Crystal; Method; Remark; Volume [Å³/atom]; observed
ilmenite-type NiO3Ti; MACE-MPA-0 (machine-learned potential); not the ground state; 10.4; volume = 10.11 Å³/atom (diffraction)